DFT results

| formula | space group | system | expt. | theory | result |
|---|---|---|---|---|---|
| SiN₂O₇ | P6₃/m | - | - | MACE-MPA-0 (machine-learned potential) | lowest optical phonon at the zone centre (negative if imaginary) -933.5 cm⁻¹ |
| CoCaF₅ | C2/m | (001)-plane biaxial strain: -3% | - | r2SCAN | calculated smallest direct gap 1.245 eV |
| calcium telluride | Pm3̄m | - | CaTe (Fm-3m): optical gap 4.1 eV | SCAN | calculated band gap 0.21 eV |
| NbTaY₂O₈ | P2 | - | - | MACE-MPA-0+D3(BJ) (machine-learned potential) | bulk modulus 149 GPa |
| MgZnSe2 | R3m | - | - | PBEsol | elastic constant C13 35.42 GPa; elastic constant C33 97.49 GPa; elastic constant C44 15.40 GPa; Poisson's ratio (Hill average) 0.340; longitudinal speed of sound in a polycrystal 4.373 km/s; transverse speed of sound in a polycrystal 2.155 km/s |
| Cu₂BeGeS₄ | C2 | - | - | HSE06 | calculated band gap 2.43 eV |
| InCuIrTi | F4̄3m | - | - | optPBE-vdW | density of states within about 0.2 eV of the Fermi level 0.889 states/eV per atom; mean Fermi velocity 2.756 10⁵ m/s; shear modulus (Hill average) 27.74 GPa; Young's modulus (Hill average) 78.55 GPa; elastic constant C11 167.0 GPa; elastic constant C12 149.6 GPa |
| RuTa₂ | C2/m | - | - | r2SCAN | shortest distance from Ru to its first shell of neighbours 2.678 Å; longest distance from Ru to its first shell of neighbours 3.287 Å |